Calculated properties

We ran PBEsol on the (010) surface of Si2N2O [Cmc21] (11.1 Å film) and found that its E_vac − E_VBM is 6.36 eV.
We ran PBE on Zn₂MgS₂Se [I-4m2] (remark: without LO-TO splitting) and found that its highest-frequency Γ mode without LO–TO splitting is 351 cm-1.
When ordered CdTe₀.₇₅S₀.₂₅ [P-43m] is calculated with LAK, the average volume per atom is 34.5 A^3/atom.
We ran r2SCAN on a (100)-oriented slab of ordered Mg₀.₈Zn₀.₂O (~13 Å thick ({211} of the parent cubic lattice)) and found that its E_vac − E_VBM is 4.39 eV.
When a neutral Cd antisite on the Zn site (Cd_Zn) in ordered Cd₀.₅Zn₀.₅GeO₃ [R3] (40-site supercell, all Δμ = 0 relative to the elemental phases) is calculated with SevenNet-0 (machine-learned potential), the formation energy E_f is 0.63 eV.
We ran HSEsol on the zircon-type thorium silicate(110) surface (slab thickness = 10.1 Å) and found that its computed E_gap is 5.76 eV.
We ran PBE on H₂PbFe₂As₂O₁₀ [C2/m] (remark: not the ground state) and found that its lattice constant a is 9.278 Å, its unit-cell parameter b is 6.287 Å, its c-axis length is 7.728 Å and its lattice parameter β (conventional cell) is 114.4 °. As measured, it has a = 9.066, b = 6.286, c = 7.564 Å (X-ray structure refinement, on the paper's own axes).
We ran HSE06@PBE on the w-boron nitride(11-20) surface [P6₃mc] (slab thickness = 12.7 Å) and found that its conduction band minimum below the vacuum level is 2.09 eV. When BN (cubic, F-43m) is measured, the electron affinity is -0.3 eV.
We ran r2SCAN on ZrTi2N3 [I4/mmm] and found that its density of electronic states g(E) within roughly 0.4 eV on either side of the Fermi level is 0.396 states/eV per atom.
When the La₂OS₂(010) surface [Pnma] (slab thickness = 6.1 Å) is calculated with PBE+D3(BJ), the E_vac − E_VBM is 4.67 eV.
When beta-GaSe [P63/mmc] is calculated with PBE+D3(BJ), the computed direct band gap is 0.844 eV. Experimentally, it has a smallest direct gap of 1.97 eV (powder, diffuse reflectance).
When Ga substituting for Sn (next to 6 S) in Sn4S7Se [R3m] (1 in 8) is calculated with PBEsol (remark: doubtful: it includes the strain energy of another functional's geometry), the energy of substitution is 0.86 eV.
When the alpha-cristobalite germanium dioxide(100) surface (slab thickness = 9.9 Å) is calculated with rSCAN, the conduction band minimum below the vacuum level is 5.16 eV.
When lithium metathioborate (LiBS₂) [I-42d] is calculated with PBEsol, the average volume per atom is 14.5 A^3/atom.
When a neutral Nb vacancy in Nb [Im-3m] (32-atom cell) is calculated with PBEsol, the density of electronic states g(E) within roughly 0.4 eV on either side of the Fermi level is 1.234 states/eV per atom.
When Zn on the In site (Zn_In) in ordered In₀.₂₅Ga₀.₇₅As [Amm2] (1 of 4 replaced) is calculated with r2SCAN, the computed maximum gap around the Fermi energy is 0.458 eV and the computed energy gap between occupied and unoccupied states is 0.000 eV. Measurements on In0.25Ga0.75As (alloy, F-43m) find a band gap of 1.18 eV (film, strained on GaAs, optical measurement).